delta′-dititanium nitride; GFN1-xTB (tight binding); mean atomic volume: 12.3 Å³/atom; vs observed: volume 12.58 Å³/atom (diffraction)
HfReS2Te2 (space group P3m1); PBE+D3(BJ); mean atomic volume: 22.5 Å³/atom
GeHf2N4 (space group Pm); PBEsol; mean atomic volume: 14.7 Å³/atom
thiogallate-type cadmium thioaluminate; PBE; mean atomic volume: 23.3 Å³/atom; vs observed: volume 22.82 Å³/atom (diffraction)